calcite-type CMgO₃ / r²SCANh, Reuss's bound, as under hydrostatic pressure / K_0 115 GPa; vs measured: bulk modulus = 111 GPa (calcite-type rhombohedral, single crystal, single-crystal XRD under pressure)
rhombohedral Be₂O₄Si (R3̄) / HSE06+D3 / K_0 197 GPa; vs measured: bulk modulus = 212.8 GPa (phenacite, single crystal, 298 K, adiabatic)
rhombohedral AsSe₃Tl₃ (R3m) / OFR2 / K_0 23 GPa
CoCO3 (R-3c) / r²SCAN, Reuss's bound, as under hydrostatic pressure / K_0 131 GPa; vs measured: bulk modulus = 125 GPa (calcite structure, powder, 300 K, high-pressure energy-dispersive XRD)
crocoite (CrO₄Pb) / GGA-PBEsol / K_0 46 GPa; vs measured: bulk modulus = 57 GPa (powder, 295 K, X-ray diffraction in a diamond cell)
AlCaF₆Li (LiCAF) / GGA-PBEsol / K_0 70 GPa
CaMgO₄Si olivine / PBE0 / K_0 108 GPa; vs measured: bulk modulus = 113 GPa (monticellite, 300 K)
chalcopyrite ZnSiP2 (I-42d) / PBE+D3 / K_0 93 GPa; vs measured: bulk modulus = 97.5 GPa (powder)
cubic N₂O₆Sr (Pa3̄) / BLYP / K_0 25 GPa; vs measured: bulk modulus = 33.7 GPa (at 293 K)
gray As (R-3m) / revTPSS / K_0 46 GPa; vs measured: bulk modulus = 59 GPa
layered perovskite Sr2RuO4 (I4/mmm) / vdW-DF2 / K_0 122 GPa
orthorhombic BaF₄Mg (Cmc2₁) / HSEsol, Reuss's bound, as under hydrostatic pressure / K_0 60 GPa; vs measured: bulk modulus = 60.65 GPa (orthorhombic, 293 K, adiabatic, Hill average of measured single-crystal constants, ultrasonic pulse)